Computed values

crystal & symmetry & case & functional & result & expt. \\
\hline
SrCaBr4 & R-3m & - & MACE-MPA-0 (machine-learned potential) & bulk modulus 30 GPa & - \\
Y$_{5}$Sc$_{3}$In$_{4}$N$_{12}$ & I$\bar{4}$m2, no. 119 & - & PBE & hole mass (harmonic mean over directions) 0.309 m_e & - \\
MnP-type cobalt arsenide & - & (010)-oriented surface, 6.9 Å thick film & PBEsol & mean distance to the nearest neighbour 2.265 Å; distance between the film's outermost nuclei 5.344 Å; shortest distance between two atoms 2.234 Å & - \\
CoMg3ZnO5 & Imm2 & - & rigid-ion Morse (force field) & shear modulus (Hill average) 102.0 GPa; Young's modulus (Hill average) 255.2 GPa; highest zone-centre vibration of the computed cell 671.0 cm⁻¹; energy of mixing from CoZn4O5 and CoMg4O5 in the Immm structure 0.812 meV/atom & - \\
CdI2-type hafnium disulfide & - & freestanding sheet, layer count 1 & HSE06@PBE & theoretical band gap 2.23 eV & bulk HfS2 (1T, CdI2-type, P-3m1): band gap 1.99 eV (300 K, optical absorption) \\
K2ReI6 & Fm-3m & - & RPBE & magnetic moment 0.33 μB/atom & - \\
LuN & Fm-3m & (001) surface, 9.5 Å film & PBE & mean distance to the nearest neighbour 2.292 Å; distance between the film's outermost nuclei 7.003 Å; shortest distance between two atoms 2.290 Å & - \\
Sr$_{3}$CrN$_{3}$ & P6$_{3}$/m, no. 176 & - & PW91 & theoretical band gap 0.00 eV & - \\